We ran TASK on monoclinic H8SnSr2 [C2/m] (under biaxial strain of +2% in the (001) plane, other dimensions fixed) and found that its calculated E_gap is 3.4 eV.
When tetragonal AuCs4O2RbTe [P4/mmm] is calculated with HSE06, the calculated E_gap is 2.2 eV.
We ran HSE06 on trigonal Al4As3In2N3 [P3m1] (strained +1.5% in shear between [0001] and [1-100]) and found that its calculated E_gap is 0.0 eV.
We ran vdW-DF2 on trigonal BO5PPb [P3_121] (6 GPa) and found that its calculated E_gap is 4.7 eV.
We ran TASK on rhombohedral CdMg3O7Zn3 [R3m] and found that its calculated E_gap is 1.7 eV.
We ran v2-sregTM on SrN [C2/m] (+6.75% shear strain between [100] and [010]) and found that its calculated E_gap is 0.0 eV.
We ran HSE06+D3 on monoclinic AsF6NS2 [C2/m] (2 GPa) and found that its calculated E_gap is 3.4 eV.
We ran LDA on Zr3TiS8 [P-43m] and found that its calculated E_gap is 0.5 eV.
We ran r²SCAN+D3(BJ) on monoclinic NbS8SnTi2 [P2/m] (in the unit cell of Hf2NbSnS8) and found that its calculated E_gap is 0.0 eV.
When orthorhombic InNiPd4 [Cmmm] (6 GPa) is calculated with r²SCAN+rVV10, the calculated E_gap is 0.0 eV.
When YV2Co2 [I4/mmm] is calculated with r2SCAN, the calculated E_gap is 0.0 eV.
We ran WC on hexagonal Cu2Mg3PtY3 [P-62m] and found that its calculated E_gap is 0.0 eV.
When Ba3SnO5 [P-43m] (on the lattice of Ba3GeO5) is calculated with HSE06, the calculated E_gap is 2.7 eV.
We ran TASK on triclinic C6H12O6Re2S2 [P-1] (2 GPa) and found that its calculated E_gap is 2.5 eV.
When Co3Pt5 [P4/mmm] is calculated with HSE06, the calculated E_gap is 0.0 eV.
When NiSi [Pmmn] (+2.25% shear strain between [001] and [010]) is calculated with N12-SX, the calculated E_gap is 0.0 eV. Experimentally, unstrained NiSi (Pnma) has a band gap of 0 eV (a metal, no gap).